Computed values

orthorhombic Au2CaSiS4 (Pmn2_1, No. 31) was studied in DFT (PBEsol), where its volume equals 21.9 Å³ per atom.

Within MACE-MPA-0 (machine-learned potential), hexagonal ZrPt6Si4 (P-6m2, No. 187) is found to have a volume of 15.5 Å³ per atom.

Within MACE-MPA-0 (machine-learned potential), BaSrCa2O4 (Cmmm) is found to have a volume of 17.2 Å³ per atom.

Within r2SCAN meta-GGA, rhombohedral B2PSb (R3m, No. 160) is found to have a volume of 14.8 Å³ per atom.

Within PET-OMat-S (machine-learned potential), hexagonal CrSi2 (at 15 GPa) is found to have a volume of 11.1 Å³ per atom. Experimentally, CrSi2 (P6422) at ambient pressure has a volume of 12.02 Å³/atom (diffraction).

AgAuPbO2 (C2/c) was studied in MACE-MPA-0 (machine-learned potential), where its volume equals 18.6 Å³ per atom.

YPt (Cmcm) was studied in SG4, where its volume equals 21.5 Å³ per atom.

Within DFT (PBEsol), tetragonal Ir5Ru (P4/mmm, No. 123) is found to have a volume of 13.9 Å³ per atom.

Within r2SCAN meta-GGA, orthorhombic Ta2Nb2AsN3 (Pmm2, No. 25) (-0.8% biaxial strain in the (001) plane) is found to have a volume of 12.3 Å³ per atom.

rhombohedral PtSe (R3m, No. 160) (+1% biaxial strain in the (0001) plane) was studied in DFT (PBEsol), where its volume equals 19.0 Å³ per atom.

Within DFT (PBEsol), trigonal Fe7Al2 (P-3m1, No. 164) (+3.6% biaxial strain in the (0001) plane) is found to have a volume of 12.0 Å³ per atom.

Within r2SCAN-L, hexagonal Cs3AgTe (P6_3/m, No. 176) (-0.5% uniaxial strain along [0001]) is found to have a volume of 48.9 Å³ per atom.